{"compound": "ZnNi3S4", "space_group": "P-43m", "method": "PBEsol", "unit-cell edge length a [angstrom]": 5.015, "density [g/cc]": 4.867, "average nearest-neighbour interatomic distance [angstrom]": 2.236}
{"compound": "HfZrTaS₆ (hafnium zirconium tantalum sulfide)", "system": "two-dimensional (2D) nanosheet", "method": "r2SCAN-L", "DOS within ~0.2 eV of EF [states/eV per atom]": 0.354}
{"compound": "Ba₃Ti₂O₇ (barium titanium oxide)", "space_group": "Imm2", "system": "biaxially strained by -3% in the (010) plane", "method": "SG4", "remark": "doubtful", "hole conductivity effective mass (directional harmonic mean) [mₑ]": 0.749}
{"compound": "AgSbTe₂", "space_group": "Cmmm", "method": "HSE12", "theoretical Eg [eV]": 0.00, "observed": "AgSbTe2 (alloy, Fm-3m): band gap 0.3 eV (optical reflectance)"}
{"compound": "Fe₃Al₂ intermetallic", "space_group": "Fdd2", "system": "biaxially strained by -2.4% in the (010) plane", "method": "PBEsol", "longest center-to-vertex distance in the Al coordination polyhedron [angstrom]": 2.981, "out-of-plane strain ε⊥ for the (010) orientation [%]": 1.750}
{"compound": "Hf₃Ru₂Ni intermetallic", "space_group": "I4/mmm", "system": "I4/mmm atomic arrangement with 56% mixed pairs", "method": "MACE-MPA-0 (machine-learned potential)", "volume [Å^3/atom]": 16.7}
{"compound": "Mg₃IrAu₂ intermetallic", "space_group": "P4/mmm", "method": "PBEsol", "theoretical Eg [eV]": 0.00}
{"compound": "Bi2WO6", "space_group": "Aea2", "system": "-2% biaxial strain in the (100) plane", "method": "DD-RSH-CAM", "theoretical Eg [eV]": 3.93}
{"compound": "Hf₃TiBi₂As₂ (hafnium titanium bismuth arsenide)", "space_group": "P6̄m2", "method": "HSE06", "DOS within ~0.4 eV of EF [states/eV per atom]": 0.278}
{"compound": "CHN₅O₃", "space_group": "Cc", "system": "uniaxial strain ε = -2.4% along [001]", "method": "LDA", "theoretical lowest direct band-gap energy E_dir [eV]": 3.163}
{"compound": "SiCl₄", "space_group": "I4̄3m", "system": "under 0.5 GPa pressure", "method": "r2SCAN+rVV10", "effective mass of electrons [mₑ]": 0.72}
{"compound": "Ag2CuAu9", "space_group": "C2/m", "method": "PBEsol", "mean distance between the Au site and its first-shell neighbors [angstrom]": 2.854}
{"compound": "H4MnO2Cl2", "space_group": "C2/m", "system": "+3% uniaxial strain along [001]", "method": "PBEsol", "remark": "not the ground state", "volume [Å^3/atom]": 12.7, "observed": "unstrained H4MnO2Cl2 (C2/m): volume 13.22 Å³/atom (diffraction)"}
{"compound": "CdHg3Te4", "space_group": "I-42m", "system": "+1% biaxial strain in the (100) plane", "method": "PET-OMAD-S (machine-learned potential)", "volume [Å^3/atom]": 34.7}
{"compound": "In3AlP2Sb2", "space_group": "P3m1", "method": "HSE06", "theoretical Eg [eV]": 0.00}
{"compound": "LiGaSTe", "space_group": "Cc", "method": "HSE06", "remark": "doubtful", "effective mass of electrons [mₑ]": 0.30}